Computed values

formula; symmetry; system; experiment; method; remark; result
Sn2Cs2O3; I2_13; -; Sn2Cs2O3 (orthorhombic, Pnma): density 4.84 g/cm³; r²SCAN+rVV10; -; "density 5.18 g/cm³; energy above competing phases -47 meV/atom; cohesive energy 4.06 eV/atom"
CuK2AsS4; Fddd; -; -; HSE06; -; calculated least direct gap 2.05 eV
VRuO4; P2_1/c; double counting: following, bands: r2scan, kelvin: 600; -; r²SCAN+DMFT at 600 K, paramagnetic, with an assumed rate for phonons; with mostly assumed scattering; "resistivity at 600 K by DMFT 332 μΩ cm; Seebeck coefficient at 600 K by DMFT 19 μV/K"
Pb7Sb2F20; C2/m; -; -; r²SCAN+rVV10; without LO-TO splitting; highest zone-center phonon 521 cm-1
WSrON2; Pca2_1; -; -; r²SCAN with spin-orbit coupling; -; "spin splitting at the valence edge in r2SCAN 0.000 meV; linear coefficient of the valence edge's spin splitting in r2SCAN 0.04 eV Å; share of Rashba's pattern in the valence edge's spins in r2SCAN 0.00 %; spin splitting at the conduction edge in r2SCAN 74 meV; linear coefficient of the conduction edge's spin splitting in r2SCAN 0.42 eV Å"
LiNbN2; Pnma; -; -; r2SCAN; -; calculated least direct gap 1.65 eV
CdBa4Sb3O12; Im-3m; -; -; PBEsol; -; formation energy -2.12 eV/atom
ScNi; Pm-3m; (110) surface, no spin; -; r2SCAN; -; work function 3.58 eV
Cu2Ta4O11; C2/c; temperature: 300; -; Boltzmann equation in the hybrid HSE06; -; "mean lattice thermal conductivity in HSE06 at 300 K 2.58 W/(m K); mean width of the phonons, as a share of their frequency, in HSE06 at 300 K 3.0 %; share of the lattice thermal conductivity that is tunnelling between modes at 300 K by the Boltzmann equation in HSE06 25.24 %"
ZnInAlAs2Se; Cm; temperature: 300, mass of: Al, mass: 69.7; -; Boltzmann equation in r²SCAN, with Al's mass set to 69.7; -; "share of the lattice thermal conductivity that is tunnelling between modes at 300 K by the Boltzmann equation in r2SCAN, with one element's mass changed 0.67 %; share of the heat-carrying phonons' scattering that is by four-phonon collisions at 300 K by the Boltzmann equation in r2SCAN, with one element's mass changed 9.7 %; free path beyond which half of the heat is carried at 300 K by the Boltzmann equation in r2SCAN, with one element's mass changed 162.3 nm; lattice thermal conductivity along a at 300 K by the Boltzmann equation in r2SCAN, with one element's mass changed 11.29 W/(m K); lattice thermal conductivity along b at 300 K by the Boltzmann equation in r2SCAN, with one element's mass changed 11.70 W/(m K); lattice thermal conductivity along c at 300 K by the Boltzmann equation in r2SCAN, with one element's mass changed 9.41 W/(m K)"
Ca2InO4H3; P-3m1; -; -; r2SCAN; -; formation energy -1.93 eV/atom
CsNaY3O2F9; Ama2; element: O; -; BSE on r²SCAN; -; "depth of the O K edge's first peak under the conduction band by the Bethe-Salpeter equation 5.9 eV; linear dichroism of the O K edge 18.10 Mb"
In15As13S3; R3m; temperature: 300, grain: 50; -; Boltzmann equation in PET-MAD, on a structure that the potential relaxed and DFT didn't; -; "share of the lattice thermal conductivity that is tunnelling between modes at 300 K by the Boltzmann equation in a learned potential 3.01 %; share of the heat-carrying phonons' scattering that is by four-phonon collisions at 300 K by the Boltzmann equation in a learned potential 14.6 %; free path beyond which half of the heat is carried at 300 K by the Boltzmann equation in a learned potential 407.2 nm; lattice thermal conductivity along a at 300 K by the Boltzmann equation in a learned potential 8.51 W/(m K); lattice thermal conductivity along b at 300 K by the Boltzmann equation in a learned potential 8.51 W/(m K); lattice thermal conductivity along c at 300 K by the Boltzmann equation in a learned potential 9.36 W/(m K)"
Ga12HgCs4Sb6P4; R-3; -; -; HSE06; -; calculated band gap 0.26 eV
InAuZn2Te4; I-42m; temperature: 300; -; PBEsol; -; "lattice thermal conductivity in its best direction at 300 K by the Boltzmann equation in PBEsol 1.91 W/(m K); mean lattice thermal conductivity with one isotope of each element at 300 K by the Boltzmann equation in PBEsol 1.81 W/(m K); share of the heat-carrying phonons' scattering that is by four-phonon collisions at 300 K by the Boltzmann equation in PBEsol 23.1 %; free path beyond which half of the heat is carried at 300 K by the Boltzmann equation in PBEsol 50.1 nm; lattice thermal conductivity along a at 300 K by the Boltzmann equation in PBEsol 1.91 W/(m K); lattice thermal conductivity along b at 300 K by the Boltzmann equation in PBEsol 1.91 W/(m K)"
Be3Ru; P2_1/c; -; -; r2SCAN; -; bulk modulus 190 GPa
LiCs3Si4As4Te4; R3m; -; -; r2SCAN; -; "density 2.80 g/cm³; energy above competing phases 174 meV/atom; cohesive energy 3.13 eV/atom"
Sn5Sb6; R-3m; -; -; r2SCAN; -; formation energy 0.05 eV/atom
Hg5CuCsAs4Te4Se8; I-4; -; -; an optimally tuned hybrid with spin-orbit coupling; -; calculated band gap 1.87 eV
GaCu2Pb3TlSiO8; P-1; temperature: 300; -; Boltzmann equation in PET-MAD, on a structure that the potential relaxed and DFT didn't; -; "share of the lattice thermal conductivity that is tunnelling between modes at 300 K by the Boltzmann equation in a learned potential 43.95 %; share of the heat-carrying phonons' scattering that is by four-phonon collisions at 300 K by the Boltzmann equation in a learned potential 20.3 %; free path beyond which half of the heat is carried at 300 K by the Boltzmann equation in a learned potential 7.2 nm; lattice thermal conductivity along a at 300 K by the Boltzmann equation in a learned potential 0.57 W/(m K); lattice thermal conductivity along b at 300 K by the Boltzmann equation in a learned potential 0.53 W/(m K); lattice thermal conductivity along c at 300 K by the Boltzmann equation in a learned potential 0.40 W/(m K)"
ScSbTe; P4/nmm; -; -; r²SCAN+rVV10; -; bulk modulus 71 GPa
InAu2Ag3; P-3m1; -; -; r2SCAN; -; magnetic moment 0.00 μB/atom
marcasite-type iron diselenide; Pnnm; -; formation enthalpy -109 kJ/mol (give or take 0.052, at 298 K); r2SCAN; -; formation energy -0.30 eV/atom
Ge2Te3; P-31m; (0001) surface; -; r²SCAN+rVV10; -; ionization potential 5.55 eV